Computed values

Ag2Sn, thin film exposing the (100) face, about 7 Å thick, with In for the outermost Sn / DFT (PBEsol) (remark: doubtful) / density of states within about 0.2 eV of the Fermi level 0.425 states/eV per atom
Rh3Al4 (No. 166) / HISS / calculated band gap 0.00 eV
Rb4Ag2As2SeS7 (No. 1), middle pair / DFT (PBEsol) / interaction energy of the pair (negative for attraction) -0.033 eV
LaCdInGaAl4 (P4mm) / BEEF-vdW / volume 22.6 Å³ per atom
Al5As2Sb3 (No. 160), (11-20) surface, 4.2 Å film / SOGGA / electron affinity 3.73 eV
Ta2Pt (No. 140), (100) surface, 12.7 Å film / PET-MAD-S 1.6 (machine-learned potential) / surface energy 2.75 J/m²
AgZn4 (I4/mmm), (101) surface, 8.2 Å film / PET-OMat-S (machine-learned potential) / surface energy 0.62 J/m²
YAlO3 (R-3c) / HSE06 hybrid DFT / lattice constant a 5.253 Å / lattice constant c 12.62 Å
monoclinic Ga2S3, Hg substituting for Ga (site 1 of 2), 1 in 16 / BEEF-vdW / net spin moment of the cell 0.981 μB / largest spin moment on one atom 0.279 μB
HfIrCoZn (F-43m) / DFT (PBEsol) / density of states within about 0.4 eV of the Fermi level 0.409 states/eV per atom
Ir3WO8 (No. 71) / PET-OMat-S (machine-learned potential) / bulk modulus 254 GPa
Bi3InTe6 (No. 8), Zr substituting for Bi (site 3 of 3), 1 in 9 / rVV10 / lattice constant a 7.711 Å / lattice constant b 4.440 Å / lattice constant c 20.55 Å / mean distance from the doped site to its 6 nearest neighbours 2.991 Å / change in volume per atom -1.432 %
Sr2MgCu3As4 (P-4m2), neutral Mg vacancy, 40-atom cell, from the pure elements / DFT (PBEsol) / defect formation energy 1.62 eV
MgIn2P2 (No. 194), (10-10) surface, 13.6 Å film / MACE-MPA-0 (machine-learned potential) / surface energy 0.80 J/m²
HfZrZn4, thin film exposing the (100) face, about 8 Å thick ({11-20} on the underlying hexagonal axes), with Cd for the outermost Zn / HSE06 hybrid DFT / work function 4.66 eV
MgZn2P2 (No. 164), (11-20) surface, 5.9 Å film / DFT (PBEsol) / calculated smallest direct gap 0.617 eV
VNiGe (No. 11), (001) surface, 13.4 Å film / r2SCAN meta-GGA / work function 4.49 eV
W4MoS6Te4 (No. 8) / DFT-LDA / mean electron mass 0.80 electron masses
RbBaHgBi (No. 216), (110) surface, 11.9 Å film / HSE03 / ionization potential 2.91 eV
ZrTiC2 (No. 166), (11-20) surface, 4.8 Å film / r2SCAN meta-GGA / work function 3.67 eV
MgRh2Ni (No. 119) / HSE03 (remark: doubtful: the average over energy may be far from the value at the Fermi level itself, and can even change the other way) / density of states within about 0.4 eV of the Fermi level 0.683 states/eV per atom
Pd4Ni, (001) film, about 9 Å thick ({100} on the underlying cubic axes), with Pt for the outermost Pd / PBEsol+DMFT / largest lasting moment of a d shell in the paramagnet 0.593 μB / largest instantaneous moment of a d shell 1.057 μB / mass enhancement of the quasiparticles 1.405
Ga5Al3Se7S (No. 156), P substituting for Se (site 3 of 7), 3.57% P / DD-r2SCANH (remark: doubtful) / calculated widest gap near the Fermi level 0.962 eV
YZnSbO (No. 129), neutral vacant Y site, 32-atom cell, from the pure elements / SevenNet-0 (machine-learned potential) / defect formation energy 5.31 eV
Co3Pt3Ni2 (No. 71) / HSE06 hybrid DFT (remark: doubtful: the cells may be in different spin or electronic states, so their differences needn't come from the stated change) / net moment 1.12 μB per atom
MnPdNiGa (No. 119), Si substituting for Ga, 20% Si / OFR2 / density of states within about 0.4 eV of the Fermi level 0.475 states/eV per atom / spin polarisation near the Fermi level -13.28 % / net spin moment of the cell 21.5 μB / largest spin moment on one atom 3.696 μB
Y2IrNiZn (Imm2) / DFT (PBEsol) / volume 18.7 Å³ per atom
Ag5Al2 (No. 166), (10-11) surface, 10.0 Å film / r2SCAN meta-GGA (remark: doubtful: the cells may differ in a second way, such as a distortion that only some of them made, so their differences needn't come from the stated change) / distance between the film's outermost nuclei 10.53 Å / shortest distance between two atoms 2.660 Å
Cs2AgPbCl6 (I4/m), neutral Ag-on-Pb antisite, 40-atom cell / r2SCAN meta-GGA / mean outward shift of the defect site's first shell of neighbours -0.049 Å / largest shift of a host atom 0.284 Å
ZrTiSi (No. 139) / DFT (PBEsol) / bulk modulus 141 GPa
TiRuP (No. 189), (10-10) surface, 10.7 Å film / HSE06 hybrid DFT (remark: doubtful: it includes the strain energy of another functional's geometry) / surface energy 2.71 J/m²
tetradymite-type Sb2SeTe2 (R-3m) / B3PW91 / calculated widest gap near the Fermi level 0.863 eV / calculated gap between filled and empty levels 0.863 eV [observed: band gap = 0.34 eV (296 K, optical transmission)]